DFT results

According to Stillinger-Weber (force field), HgZnS2 in Pmc21 has an isotropic shear modulus μ (Hill approximation) of 21.36 GPa, an aggregate Young's modulus Y (VRH) of 58.42 GPa, an isotropic Poisson ratio (VRH) of 0.367, a longitudinal wave speed cL in a polycrystal of 4.073 km/s, a shear sound speed (polycrystalline) of 1.865 km/s and a Debye temperature derived from elastic moduli of 222.3 K.

According to r²SCAN, Ti3Cu2Al4(001) in C2/m (t_film = 6.8 Å) has a DOS within ~0.2 eV of EF of 0.723 states/eV per atom.

At the GGA-PBEsol level, gold at the aluminum position in Cr3Si-type Nb3Al (1/8 substitution) shows a substitution energy E_sub of -0.09 eV.

According to r²SCAN, La2YSc(11-20) in R3m (t_film = 5.3 Å) has a work function φ of 2.86 eV.

At the r²SCAN level, the (11-20) surface of Ag2CuAl2 in R3m (7.1 Å film) shows a DOS within ~0.2 eV of EF of 0.334 states/eV per atom.

At the r²SCAN level, Ti5Pt3 in Cmmm shows a density of 10.84 g/cm3, a mean nearest-neighbour (NN) spacing of 2.736 angstrom, a lattice parameter a of 7.885 angstrom, a b-axis lattice constant of 8.219 angstrom, a cell length c of 3.900 angstrom and an average bond length from Ti to its 12 closest atoms of 2.823 angstrom.

According to N12, nickel at the copper position (next to 4 Cu and 8 Rh) in Rh4Cu5 in I4/mmm (1/15 substitution) (remark: doubtful: it includes the strain energy of another functional's geometry) has a substitution energy E_sub of -0.04 eV.

According to HISS, the (110) surface of Y3NbRu4 in P4/mmm (9.3 Å film) has a work function φ of 3.70 eV.

At the GGA-PBEsol level, a (100) film of ScGeO (approximately 7 Å thick, indexed in the ordered unit cell, with Bi on the outermost Sc sites) shows a work function φ of 4.26 eV.

According to GGA-PBEsol, WCr3(110) in Fm-3m (t_film = 6.2 Å) (remark: doubtful) has a work function φ of 4.95 eV.

According to HSE, LaAuAgGe2(100) in I-4m2 (t_film = 8.7 Å) has a computed bandgap of 0.00 eV.

At the r²SCAN+D3(BJ)-ATM level, AgCd2AlSe4(100) in I-42m (t_film = 9.0 Å) shows an IP of 6.06 eV.

Experimentally, SrBiO2Br (Cmcm) has a volume of 20.88 Å³/atom (diffraction). According to HSE, SrBiO2Br in P21/m has a volume of 23.3 Å^3/atom.

At the PET-OMat-S+D3(BJ) (machine-learned potential) level, germanium at the phosphorus position in Cd2Si2PAs3 in C2 (1/4 substitution) shows a substitution energy E_sub of 1.07 eV.

According to LDA, rocksalt InAs(110) (t_film = 4.0 Å) has a DOS within ~0.2 eV of EF of 0.367 states/eV per atom.

At the N12 level, Sc3RhCo2 in P4/mmm shows a net magnetization of 0.00 μB per atom.

According to HSE, Pt8Cu in I4/mmm has a formation energy from the elements of -0.09 eV per atom.

According to EAM (force field), Mg2Pd5Ag5 in C2/m (remark: doubtful: it relaxed to a cell whose proportions differ from the given one's by over 8%) has a Debye temperature derived from elastic moduli of 227.8 K.

At the HSE level, Pt4Cu3 in R3 shows a DOS within ~0.4 eV of EF of 0.496 states/eV per atom.

At the PBEsol+DMFT level, a neutral helium interstitial defect in Cu6MoO8 in Pm-3 (30 atoms/cell) shows a long-time d-shell moment in the paramagnet (maximum over sites) of 1.853 μB and a largest instantaneous d-shell moment m_inst of 2.205 μB.

At the r²SCAN level, NaLuO2(10-10) in R-3m (t_film = 9.5 Å) shows a specific surface energy of 1.95 J/m2.

According to SevenNet-0+D3(BJ) (machine-learned potential), Ba3Pb5O8 in I4mm has a volume of 19.7 Å^3/atom.

According to optB88-vdW, Nb4Co3Ni3Al2 in Pm (remark: doubtful: it includes the strain energy of another functional's geometry) has an energy of mixing ΔE_mix (reference states: Nb2Co3Al and Nb2Ni3Al, both in space group P63/mmc) of -6.341 meV/atom.

According to r²SCAN, Mg2PtSn(110) in P4/mmm (t_film = 6.6 Å) has a mean nearest-neighbour (NN) spacing of 2.807 angstrom, a film thickness t from the outermost nuclear positions of 4.833 angstrom and a shortest nearest-neighbor distance of 2.595 angstrom.

At the HSE level, cadmium at the gold position in Au2Sn3 in R-3c (1/12 substitution) shows a substitution energy E_sub of 0.76 eV.

At the PET-OMat-S (machine-learned potential) level, V4ZnAlC2(11-20) in P-6m2 (t_film = 7.2 Å) shows a specific surface energy of 2.69 J/m2.

According to r²SCAN, Mg3La2Co2(100) in C2/m (t_film = 5.0 Å) has a specific surface energy of 0.69 J/m2.

At the LAK level, MgCd3HgSeTe4 in Cm (remark: doubtful: it includes the strain energy of another functional's geometry) shows an energy of mixing ΔE_mix (reference states: Cd4HgSeTe4 and Mg4HgSeTe4, both in space group Imm2) of 5.714 meV/atom.

Measurements on undoped MgMoO4 (C2/m) find a band gap of 4.97 eV (single crystal, optical absorption edge). At the LDA level, indium at the magnesium position (site 1 of 2) in beta-MgMoO4 in C2/m (1/4 substitution) shows a computed width of the largest electronic gap close to EF of 3.397 eV and a computed ε(lowest unoccupied) − ε(highest occupied) of 0.000 eV.

At the MACE-MPA-0 (machine-learned potential) level, the (10-10) surface of Zr3PtCu2Al3 in P-62m (17.0 Å film) shows a specific surface energy of 1.89 J/m2.

At the optB88-vdW level, a neutral carbon interstitial defect in Ti4Rh3 in R-3 (28 atoms/cell) shows a DOS within ~0.4 eV of EF of 0.999 states/eV per atom.

According to r²SCAN, V3Cu2 in I4/mmm has a lattice parameter a of 3.013 angstrom, a cell length c of 13.82 angstrom, a density of 7.411 g/cm3, a mean nearest-neighbour (NN) spacing of 2.516 angstrom and a shortest nearest-neighbor distance of 2.481 angstrom.